Computed values

Task: estimate the r2SCAN-L result for Ti2S (P-3m1).
Answer: mean atomic volume 16.2 Å^3/atom
Experimentally, Ti2S (Pnnm) has a volume of 14.72 Å³/atom (diffraction).

Q: What does LDA give for elemental bismuth-IV (Cmce)?
A: The mean atomic volume is 31.1 Å^3/atom.
In experiments on Bi (R-3m), the volume is 34.99 Å³/atom (4 K, diffraction).

Task: estimate the HSE06 result for intermetallic MoAgNi<sub>2</sub> (I-4m2).
Answer: mean atomic volume 13.1 Å^3/atom

Task: estimate the PBEsol result for the lanthanum lutetium vanadium oxide LaLuV<sub>2</sub>O<sub>8</sub> (I-4m2) (+0.5% biaxial strain in the (001) plane).
Answer: mean atomic volume 13.9 Å^3/atom

Task: estimate the PET-MAD-S 1.6 (machine-learned potential) result for C11b molybdenum digermanide (-3.6% uniaxial strain along [100]).
Answer: mean atomic volume 14.7 Å^3/atom
As measured, unstrained MoGe2 (Pnma) has a volume of 15.65 Å³/atom (diffraction).

Q: What does SOGGA11 give for the copper arsenide Cu<sub>4</sub>As (I4/m) (-1.2% uniaxial strain along [110])?
A: The mean atomic volume is 13.6 Å^3/atom.

Q: What does vdW-DF2 give for the strontium cobalt silicide SrCoSi<sub>6</sub> (P4/mmm)?
A: The mean atomic volume is 18.0 Å^3/atom.

Q: What does SevenNet-l3i5 (machine-learned potential) give for chalcopyrite-type zinc silicon diphosphide?
A: The mean atomic volume is 19.4 Å^3/atom.